Simulation summary

ZrMoSe4 (space group Cm), sheet, 1 layer; PBE+D3(BJ); computed band gap: 0.00 eV
PtMo, film, in (001) orientation,, film thickness ca. 10 Å, Miller–Bravais indices {10-10} in the underlying hexagonal lattice; PBE; computed band gap: 0.00 eV
silver(I) chloride, film, in (001) orientation,, roughly 11 Å in thickness, outermost Ag sites occupied by Li; r2SCAN+rVV10; computed band gap: 2.57 eV
tungsten disulphide (space group P6$_3$/mmc), nanosheet, number of layers: 1; rev-vdW-DF2; computed band gap: 1.89 eV [experimental value: WS2 (2H, P63/mmc): optical gap = 1.99 eV (monolayer, film, photoluminescence)]
AgO$_4$I (100) (space group I$\bar{4}$2m), 10.4 Å thick film; HSE06; computed band gap: 1.77 eV [experimental value: bulk AgO4I (I41/a): band gap = 1.69 eV (direct)]
α-PbO2-type titania (100), 11.3 Å thick film; PBE; computed band gap: 2.45 eV [experimental value: TiO2 (Pbcn): band gap = 3.18 eV (powder, nanostructure, valence-loss EELS and UV-VIS diffuse reflectance)]
ordered Mg$_{0.5}$Cd$_{0.5}$Se (10$\bar{1}$0) (space group P6$_3$mc), 11.2 Å thick film; HSE06@PBE; computed band gap: 1.99 eV
Ti$_2$N$_2$FBr (space group Pmm2), nanosheet, 2-layer slab; LDA+U; computed band gap: 1.00 eV
ordered GaP$_{0.4}$As$_{0.6}$ (space group Imm2); PBEsol; computed band gap: 0.91 eV [experimental value: GaP0.4As0.6 (alloy, F-43m): band gap = 1.91 eV (300 K)]
PtBaSb (11$\bar{2}$0) (space group P$\bar{6}$m2), 6.8 Å thick film; PBE; computed band gap: 0.00 eV [experimental value: bulk PtBaSb (P-6m2): band gap = 0 eV (a metal, no gap)]
α-gallia (0001), 11.2 Å thick film; HSE06@PBE; computed band gap: 4.55 eV [experimental value: bulk Ga2O3 (α, corundum, R-3c): band gap = 5.1 eV]
tetragonal LaOCl (space group P4/nmm), (100) surface, 6.2 Å film; PBE; computed band gap: 3.80 eV
wurtzite aluminium phosphide; HSE06@PBE; computed band gap: 2.68 eV [experimental value: AlP (zincblende, F-43m): band gap = 2.52 eV (300 K, indirect)]
fluorite-type lutetium dihydride (111) (space group Fm$\bar{3}$m), 8.7 Å thick film; revPBE; computed band gap: 0.00 eV [experimental value: bulk LuH2 (Fm-3m): band gap = 0 eV (a metal, no gap)]
AlF3, sheet; PW91; computed band gap: 8.45 eV
rock-salt InP (space group Fm-3m), (001) surface, 13.7 Å film; LDA (VWN); computed band gap: 0.00 eV [experimental value: bulk InP (zincblende, F-43m): band gap = 1.34 eV (300 K, direct)]
MoZrLi$_2$O$_6$ (11$\bar{2}$0) (space group R$\bar{3}$), 7.6 Å thick film; LDA; computed band gap: 1.96 eV
LiSbTe$_2$ (10$\bar{1}$0) (space group P$\bar{3}$m1), 14.8 Å thick film; HSE06; computed band gap: 1.15 eV
GaIn$_2$PSb$_2$ (space group I$\bar{4}$m2); vdW-DF-cx; computed band gap: 0.00 eV
ordered Cs$_{0.25}$K$_{0.75}$ (space group Fm$\bar{3}$m); WC; computed band gap: 0.00 eV
SnZrGeSiO$_8$ (space group Pm); HSE06; computed band gap: 3.62 eV
K (space group Im-3m), (001) surface, 5.2 Å film; r2SCAN; computed band gap: 0.00 eV [experimental value: bulk K (bcc, Im-3m): band gap = 0 eV (a metal, no gap)]
MoSTe (space group Cm); HSE06@PBE; computed band gap: 1.09 eV
ordered Ge$_{1.5}$Si$_{1.5}$N$_4$ (space group P$\bar{6}$); PW91; computed band gap: 3.15 eV
ordered Ge$_{0.5}$Si$_{0.5}$O$_2$ (110) (space group I4$_1$md), 6.5 Å thick film; PBEsol; computed band gap: 3.00 eV
AlGa$_2$Sb$_3$ (11$\bar{2}$0) (space group P3m1), 4.4 Å thick film; HSE06@PBE; computed band gap: 1.70 eV
ordered W$_{0.5}$Mo$_{0.5}$O$_3$ (space group Amm2); PBE0; computed band gap: 3.30 eV
BiSb$_3$Se$_2$Te$_4$ (space group Cm), nanosheet, 2-layer slab; HSE06; computed band gap: 0.65 eV
PtAl4 (space group I4/m), (110) surface, 4.4 Å film; PBE; computed band gap: 0.00 eV
alpha-MgH2 (space group P42/mnm), (001) surface, 13.5 Å film; PBEsol; computed band gap: 3.15 eV
ZnMg$_2$Cl$_6$ (space group C2/m), nanosheet, number of layers: 1; HSE06@PBE; computed band gap: 6.58 eV
zirconium monosulfide (space group P6$_3$/mmc); PBEsol; computed band gap: 0.00 eV [experimental value: ZrS (NaCl type, Fm-3m): band gap = 0 eV (a metal, no gap)]